crystal; symmetry; case; method; remark; result; experiment
Al2IrTa; I-4m2; -; vdW-DF-C09; -; "density of states at the Fermi level 0.558 states/eV per atom; Fermi velocity averaged over the Fermi surface 3.496 10⁵ m/s"; -
wurtzite InN; P63mc; -; GFN1-xTB (tight binding); -; "Voigt–Reuss–Hill shear modulus 28.56 GPa; VRH Young's modulus 76.23 GPa; C11 118.8 GPa; C12 57.00 GPa; C13 52.36 GPa; C33 131.1 GPa"; "C12 104 GPa (wurtzite, 300 K); InN (P63mc): C11 225 GPa (film, grazing-incidence inelastic x-ray scattering), C13 108 GPa (film, grazing-incidence inelastic x-ray scattering), C33 265 GPa (film, grazing-incidence inelastic x-ray scattering)"
HgCu2SiO4; P-3m1; -; RPBE; doubtful: the run may have ended in a false, metastable or unconverged electronic or spin state; "density of states within about 0.2 eV of the Fermi energy 0.495 states/eV per atom; maximum site-projected spin moment 0.000 Bohr magnetons"; -
GaInPSb; Pmm2; biaxially strained by +2% in the (001) plane; r2SCAN; -; cell volume per atom 28 Å³ per atom; -
CrMoN2; P-3m1; -; rSCAN; -; cell volume per atom 9 Å³ per atom; -
C; Fd-3m; +1.5% biaxial strain in the (111) plane; non-SCC DFTB (tight binding); -; calculated band-gap energy 7.4 eV; unstrained C (diamond, Fd-3m): band gap 5.5 eV (300 K)
Ba2OCl2; Cmmm; with the lattice vectors of Ba2OBr2; PBE; -; "lowest zone-centre optic mode frequency (negative when imaginary) -42.89 cm⁻¹; average electronic part of the relative permittivity 3.208"; -
Sn4CoLu; Cmmm; -; PBE; -; magnetic moment 0.0 μ_B/atom; -
CsMg2V3O10; P4/mmm; -; PBE+U; -; enthalpy of formation -2.3 eV per atom; -
InSc2N3; Immm; -; rev-vdW-DF2; doubtful: it includes the strain energy of another functional's geometry; enthalpy of formation -1.3 eV per atom; -
Mo2W; Fmmm; uniaxial strain ε = -1% along [001]; PBEsol; -; "longest W–X distance (X = first-shell neighbor) 2.728 Å; average lateral strain 0.323 %"; -
LiAgF2; R-3m; -; SevenNet-0 (machine-learned potential); -; ΔE (vs. Cm phase) -36.70 meV/atom; -